Computed values

## VTaB4 (space group Immm)
rSCAN results
volume per atom: 9 Å³/atom

## SnZrGe2O8 (space group P-1)
DFT-PBE results
volume per atom: 10 Å³/atom

## NaCu4S3O (space group P3m1)
DFT-PBEsol results
volume per atom: 15 Å³/atom

## Sb2S3 (antimony(III) sulfide) (space group C2/m)
PET-OMAD-S+D3(BJ) (machine-learned potential) results
remark: doubtful: it relaxed to a cell whose proportions differ from the given one's by over 8%
volume per atom: 22 Å³/atom
experiment: Sb2S3 (Pnma): volume = 24.25 Å³/atom (173 K, diffraction)

## Ti3Ni3CdSi2 (space group Amm2)
DFT-PBEsol results
volume per atom: 14 Å³/atom

## PbCsBrCl2 (space group Pmn21)
PET-OMAD-S+D3(BJ) (machine-learned potential) results
volume per atom: 32 Å³/atom

## Cs2O (cesium monoxide) (space group R-3m)
PET-OMAD-S (machine-learned potential) results
volume per atom: 36 Å³/atom
experiment: volume = 33.10 Å³/atom (diffraction)

## CoNiSi4 (space group R-3m)
DFT-PBE results
volume per atom: 13 Å³/atom

## WTaN2 (space group Imm2)
MACE-MPA-0 (machine-learned potential) results
volume per atom: 10 Å³/atom

## R8 Si (space group R-3)
DFT-PBE results
volume per atom: 18 Å³/atom
experiment: Si (Fd-3m): volume = 20.02 Å³/atom (298 K, diffraction)

## AlGaBiInSb4 (space group I-4)
PET-MAD-S 1.6 (machine-learned potential) results
volume per atom: 34 Å³/atom

## SnZrO4 (space group P21/c)
DFT-PBEsol results
volume per atom: 11 Å³/atom

## WC-type tungsten mononitride
DFT-PBE results
volume per atom: 10 Å³/atom
experiment: volume = 10.23 Å³/atom (diffraction)

## ordered In0.25Ga0.5Al0.25P (space group Aem2)
PET-OMat-S (machine-learned potential) results
volume per atom: 22 Å³/atom

## GaIn2AsSb2 (space group Imm2)
MACE-MPA-0 (machine-learned potential) results
volume per atom: 32 Å³/atom

## ordered InSe0.5S0.5 (space group P3m1)
PET-OMAD-S+D3(BJ) (machine-learned potential) results
volume per atom: 26 Å³/atom

## W2MoHf3N6 (space group P3)
DFT-PBEsol results
volume per atom: 11 Å³/atom

## TaNbN2 (space group P321)
MACE-MPA-0 (machine-learned potential) results
volume per atom: 11 Å³/atom

## RuHfB (space group P-62m)
DFT-PBEsol results
volume per atom: 13 Å³/atom

## Ga6P3Sb2As (space group Pm)
DFT (r2SCAN) results
volume per atom: 23 Å³/atom

## ordered Cd0.75Hg0.25S (space group P-43m)
DFT-PBE results
volume per atom: 26 Å³/atom

## ordered RuGe0.5Si0.5 (space group P21)
DFT-PBEsol results
volume per atom: 14 Å³/atom

## Hf2CO (space group R-3m)
SevenNet-0 (machine-learned potential) results
volume per atom: 12 Å³/atom

## SnS (stannous sulfide) (space group Pnma)
DFT-PBEsol results
volume per atom: 23 Å³/atom
experiment: volume = 24.19 Å³/atom (diffraction)

## Ga2Te2S (space group Cc)
r²SCAN+rVV10 results
volume per atom: 29 Å³/atom

## β-GaAlO3
DFT-PBE results
volume per atom: 10 Å³/atom

## GaLiAsI (space group R3m)
DFT-PBE results
volume per atom: 28 Å³/atom

## B2 cobalt monoaluminide (space group Pm-3m)
DFT-PBEsol results
volume per atom: 11 Å³/atom

## SiGe5N8 (space group R-3m)
DFT-PBEsol results
volume per atom: 10 Å³/atom

## Zn2Cd4Te3S3 (space group C2)
DFT (r2SCAN) results
volume per atom: 28 Å³/atom

## ordered PbTe0.5S0.5 (space group P4/mmm)
r²SCAN+rVV10 results
volume per atom: 31 Å³/atom

## Cu2ThSi2 (space group P4/nmm)
MACE-MPA-0 (machine-learned potential) results
volume per atom: 17 Å³/atom